Calculated properties

We ran r2SCAN meta-GGA on Hf₃MnN [Cmcm] and found that its a-axis length is 3.261 Å, its length of lattice vector b is 11.21 Å, its c-axis lattice parameter is 8.493 Å, its calculated density is 12.93 g cm⁻³, its average distance from each atom to its closest neighbor is 2.324 Å and its average distance from Mn to its 8 nearest neighbors is 2.708 Å. We ran r2SCAN meta-GGA on TiMo₃Ge₇Si [Pm] and found that its a-axis length is 6.356 Å, its length of lattice vector b is 3.431 Å and its c-axis lattice parameter is 8.646 Å. When I substituting for Te in Y8GeTe3Se3 [R-3m] (1 in 6) is calculated with r2SCAN meta-GGA, the a-axis length is 8.318 Å, the c-axis lattice parameter is 21.01 Å, the average distance from the dopant site to its 6 nearest neighbors is 3.201 Å and the relative change in volume per atom is 0.352 %. We ran DFT (PBEsol) on BaUSi2O8 [Cmcm] and found that its a-axis length is 5.657 Å, its length of lattice vector b is 16.45 Å and its c-axis lattice parameter is 7.660 Å. When Y2Cr2CSi2 [C2/m] is calculated with r2SCAN meta-GGA, the a-axis length is 10.54 Å, the length of lattice vector b is 3.724 Å, the c-axis lattice parameter is 6.974 Å, the calculated density is 5.222 g cm⁻³, the average distance from each atom to its closest neighbor is 2.230 Å and the conventional unit-cell parameter β is 125.6 deg. When Sc₈PTe₃S₃ [R-3m] is calculated with r2SCAN meta-GGA, the a-axis length is 7.656 Å and the c-axis lattice parameter is 19.66 Å. When MgHgZn4S6 [P3m1] is calculated with HSE06 hybrid DFT, the a-axis length is 3.913 Å and the c-axis lattice parameter is 19.31 Å. When a cobalt-for-rhodium substitution in Y₃IrRhPtZn₃ [P3] (site fraction 1/6) is calculated with r2SCAN meta-GGA, the a-axis length is 7.143 Å, the c-axis lattice parameter is 3.866 Å, the average distance from the dopant site to its 9 nearest neighbors is 2.638 Å and the relative change in volume per atom is -0.474 %. When Co₄Pt₅Ni₄ [I4/m] is calculated with DFT (PBEsol), the a-axis length is 9.385 Å, the c-axis lattice parameter is 3.655 Å, the calculated density is 14.92 g cm⁻³, the average distance from each atom to its closest neighbor is 2.499 Å and the average distance from Pt to its 12 nearest neighbors is 2.633 Å. We ran r2SCAN meta-GGA on LaVO4 [P21/c] and found that its a-axis length is 6.723 Å, its length of lattice vector b is 7.291 Å, its c-axis lattice parameter is 8.399 Å and its conventional unit-cell parameter β is 125.7 deg. Experiment gives it b = 7.283 Å (powder XRD at ambient pressure, on the paper's own axes). We ran r2SCAN meta-GGA on a palladium-for-aluminum substitution (site 3 of 3) in MoAl₅ [P6₃22] (site fraction 1/40) and found that its a-axis length is 4.856 Å, its c-axis lattice parameter is 8.874 Å, its average distance from the dopant site to its 12 nearest neighbors is 2.750 Å and its relative change in volume per atom is -0.145 %. When CaCuSn [Pnma] is calculated with r2SCAN meta-GGA, the a-axis length is 7.402 Å, the length of lattice vector b is 4.557 Å and the c-axis lattice parameter is 7.834 Å. We ran r2SCAN meta-GGA on Pb substituting for Cu in CaLaCuSe2Te [Cmcm] (1 in 6) and found that its a-axis length is 4.182 Å, its length of lattice vector b is 14.15 Å, its c-axis lattice parameter is 11.65 Å, its average distance from the dopant site to its 4 nearest neighbors is 3.047 Å and its relative change in volume per atom is 2.885 %. When a sulfur-for-oxygen substitution (site 3 of 4) in Rb₄CuSi₂O₇ [P-1] (site fraction 1/14) is calculated with r2SCAN meta-GGA, the a-axis length is 6.355 Å, the length of lattice vector b is 7.342 Å, the c-axis lattice parameter is 7.358 Å, the average distance from the dopant site to its nearest neighbor is 2.081 Å and the relative change in volume per atom is 5.666 %. We ran r2SCAN meta-GGA on NaAlAsO4F [C2/c] and found that its a-axis length is 6.568 Å, its length of lattice vector b is 8.505 Å and its c-axis lattice parameter is 7.001 Å. We ran r2SCAN meta-GGA on Mn substituting for Ni in L12 Ni3Fe [Pm-3m] (1 in 24) and found that its a-axis length is 3.527 Å, its average distance from the dopant site to its 12 nearest neighbors is 2.526 Å and its relative change in volume per atom is 1.081 %. When In₂Ga₃Al₃As₈ [R3m] is calculated with r2SCAN meta-GGA, the a-axis length is 4.086 Å and the c-axis lattice parameter is 80.27 Å. When Ga substituting for Pb in TiPdPb [F-43m] (1 in 8) is calculated with r2SCAN meta-GGA, the a-axis length is 6.232 Å, the average distance from the dopant site to its 4 nearest neighbors is 2.584 Å and the relative change in volume per atom is -1.729 %. When Li₂CrO₄ (dilithium chromate) [R-3] is calculated with HSE06 hybrid DFT, the a-axis length is 13.99 Å and the c-axis lattice parameter is 9.334 Å. In the lab, Li2CrO4 (R-3) shows a = 14.005, c = 9.405 Å (phenacite structure, X-ray diffraction). When CaTiP₂O₈ [C2/m] is calculated with HSE06 hybrid DFT, the a-axis length is 8.043 Å, the length of lattice vector b is 5.218 Å and the c-axis lattice parameter is 7.054 Å. When a germanium-for-gallium substitution in InGaPSb [P3m1] (dopant: Ge, 25%) is calculated with r2SCAN meta-GGA, the a-axis length is 4.277 Å, the c-axis lattice parameter is 6.949 Å, the average distance from the dopant site to its 4 nearest neighbors is 2.619 Å and the relative change in volume per atom is 1.120 %. When WPt₆Cu [P4/mmm] is calculated with r2SCAN meta-GGA, the a-axis length is 3.934 Å and the c-axis lattice parameter is 7.671 Å. When a (10-10) film of Co3AuSn2 (about 11 Å thick (on the ordered crystal's own axes)) is calculated with DFT (PBEsol), the a-axis length is 4.306 Å, the length of lattice vector b is 5.344 Å, the average distance from each atom to its closest neighbor is 2.554 Å and the separation of the outermost nuclei along the surface normal is 10.11 Å. We ran r2SCAN meta-GGA on BaZn₂Sb₂ [P-3m1] and found that its a-axis length is 4.575 Å, its c-axis lattice parameter is 8.019 Å, its calculated density is 5.843 g cm⁻³, its average distance from each atom to its closest neighbor is 2.878 Å and its shortest interatomic contact is 2.727 Å.